Calculated properties

Q: What does SCAN give for AlGaN2 (P3m1) (P3m1 ordering, 25% unlike pairs) (remark: doubtful: it includes the strain energy of another functional's geometry)?
A: The formation energy is -1.1 eV/atom.

Task: estimate the MACE-MPA-0+D3(BJ) (machine-learned potential) result for AlLiO2 (I41/amd).
Answer: formation energy -2.9 eV/atom
In experiments on AlLiO2 (P41212), the formation enthalpy is -1188 kJ/mol, or -3.079 eV/atom (298.15 K, isoperibol solution calorimetry).

Task: estimate the LDA result for BiLaBaCl8 (C2) (remark: doubtful: it includes the strain energy of another functional's geometry).
Answer: formation energy -2.1 eV/atom

Task: estimate the r2SCAN+D3(BJ)-ATM result for BiPO5 (Cc).
Answer: formation energy -1.5 eV/atom